First-principles data

Formula & Symmetry & Method & Remark & Result & measured \\
\hline
Na2BaPb & Fm-3m & r2SCAN+rVV10 & - & mean atomic volume 31.0 Å3/atom & - \\
AgBiFe2O5 & P4/mmm & r2SCAN+rVV10 & - & mean atomic volume 12.5 Å3/atom & - \\
VF3 & Imma & r2SCAN meta-GGA & - & magnetic moment 0.50 μB per atom & - \\
FeF3 & Im-3 & r2SCAN+U & - & magnetic moment 0.00 μB per atom & - \\
BeB2O4 & Pna21, orthorhombic & r2SCAN meta-GGA & - & crystal density 3.20 g/cm3; atomization energy per atom 6.60 eV per atom & - \\
TlPd5Sb & P4/mmm, tetragonal & r2SCAN meta-GGA & - & crystal density 11.54 g/cm3; formation energy with respect to competing phases -8 meV/atom; atomization energy per atom 3.96 eV per atom; total DOS at the Fermi energy 0.17 per eV per atom & - \\
HeNiO2 & R-3m & r2SCAN+rVV10 & - & shear modulus G 28 GPa; modulus of elasticity in tension 68 GPa & - \\
CrMgO4 & F-43m, cubic & DFT (PBE) & - & mean atomic volume 24.0 Å3/atom & CrMgO4 (Cmcm): volume 11.78 Å³/atom (diffraction) \\
NbTi5O12 & C2/m, monoclinic & r2SCAN meta-GGA & the magnetic order is undecided & max. atomic moment 0.13 μ_B; Js 0.06 T; magnitude of the spin polarisation P at the Fermi energy 75 %; ferromagnetic stabilization energy relative to the lowest competing magnetic order 3 meV per magnetic atom & - \\
Ni4FeP & Cmcm, orthorhombic & r2SCAN meta-GGA & - & magnetic moment 0.63 μB per atom & - \\
Be2SrF6 & I4/mcm, tetragonal & DFT (PBE) & - & mean atomic volume 12.8 Å3/atom & - \\
Gd6Cu2Al & Immm & r2SCAN meta-GGA & - & max. atomic moment 7.28 μ_B; Js 0.00 T; magnitude of the spin polarisation P at the Fermi energy 0.0 %; ferromagnetic stabilization energy relative to the lowest competing magnetic order -9 meV per magnetic atom & - \\
Sc3AsS3 & Pc & r2SCAN meta-GGA & - & bulk modulus B 67 GPa & - \\
Sn4Rh & I41/amd, tetragonal & r2SCAN meta-GGA & - & magnetic moment 0.00 μB per atom & - \\
PtBaKAs & Pnma, orthorhombic & r2SCAN meta-GGA & - & magnetic moment 0.00 μB per atom & - \\
Ni2Li3O2F3 & I4/mmm, tetragonal & B3LYP & - & calculated min. direct gap 4.52 eV; crystal density 4.26 g/cm3 & - \\